Comparing methods with experiment: lattice constant a

### Np3Tl (Pm-3m)
| source | value | notes |
|---|---|---|
| PBEsol | 4.522 Å | calculated |
| expt. | 4.712 Å | diffraction |

### Ce2PdIn8 (P4/mmm)
| source | value | notes |
|---|---|---|
| PBEsol | 4.653 Å | calculated |
| expt. | 4.695 Å | tetragonal Ho2CoGa8-type, X-ray powder diffraction |
| expt. | 4.688 Å | tetragonal Ho2CoGa8 type, single crystal, single-crystal X-ray diffraction |

### Ba3Lu4O9 (R3)
| source | value | notes |
|---|---|---|
| HSE06 | 6.014 Å | calculated |
| r²SCAN | 5.999 Å | calculated |
| expt. | 6.03 Å | - |

### CsAlO2 (Fd-3m)
| source | value | notes |
|---|---|---|
| PBE | 8.207 Å | calculated |
| LDA | 8.046 Å | calculated |
| PBEsol | 8.121 Å | calculated |
| expt. | 8.098 Å | diffraction |

### SrAl2Si2 (P-3m1)
| source | value | notes |
|---|---|---|
| r²SCAN | 4.188 Å | calculated |
| PBEsol | 4.178 Å | calculated |
| PBE | 4.208 Å | calculated |
| expt. | 4.183 Å | single crystal, 90 K, single-crystal diffraction |
| expt. | 4.19 Å | trigonal CaAl2Si2-type, powder XRD |

### half-Heusler LiCdP (F-43m)
| source | value | notes |
|---|---|---|
| PBEsol | 6.04 Å | calculated |
| r²SCAN | 6.092 Å | calculated |
| HSE06 | 6.089 Å | calculated |
| r2SCAN+D3 | 6.045 Å | calculated |
| LDA | 5.963 Å | calculated |
| PBE0 | 6.086 Å | calculated |
| AM05 | 6.042 Å | calculated |
| PBE | 6.126 Å | calculated |
| expt. | 6.087 Å | MgAgAs type |

### Ba2TiSi2O8 (P4bm)
| source | value | notes |
|---|---|---|
| LDA | 8.466 Å | calculated |
| PBE | 8.622 Å | calculated |
| r²SCAN | 8.554 Å | calculated |
| expt. | 8.521 Å | fresnoite, tetragonal, single crystal |
| expt. | 8.542 Å | fresnoite, ceramic, 298 K, Rietveld powder XRD |
| expt. | 8.52 Å | fresnoite, single crystal, X-ray diffraction |
| expt. | 8.518 Å | fresnoite, single crystal, X-ray diffraction |

### LaGaBi2 (P6/mmm)
| source | value | notes |
|---|---|---|
| r²SCAN | 13.69 Å | calculated |
| expt. | 13.548 Å | 295 K, diffraction |

### ThAg2 (P6/mmm)
| source | value | notes |
|---|---|---|
| r²SCAN | 4.872 Å | calculated |
| expt. | 4.837 Å | AlB2 type |

### Na2Ti3Cl8 (R-3m)
| source | value | notes |
|---|---|---|
| PBE | 7.287 Å | calculated |
| expt. | 7.433 Å | diffraction |

### full-Heusler VRu2Ga
| source | value | notes |
|---|---|---|
| r²SCAN | 5.973 Å | calculated |
| expt. | 5.994 Å | powder X-ray diffraction |

### ErSi2 (P6/mmm)
| source | value | notes |
|---|---|---|
| r2SCAN+D3 | 4.034 Å | calculated |
| vdW-DF3-opt2 | 4.081 Å | calculated |
| BLYP | 4.161 Å | calculated |
| LDA | 4.021 Å | calculated |
| r²SCAN | 4.052 Å | calculated |
| HSE06 | 4.051 Å | calculated |
| PBE0 | 4.049 Å | calculated |
| PBEsol | 4.025 Å | calculated |
| expt. | 3.799 Å | hexagonal, AlB2 type, Si-deficient, also given as ErSi1.7 |
| expt. | 3.79 Å | AlB2 type |
| expt. | 3.78 Å | hexagonal |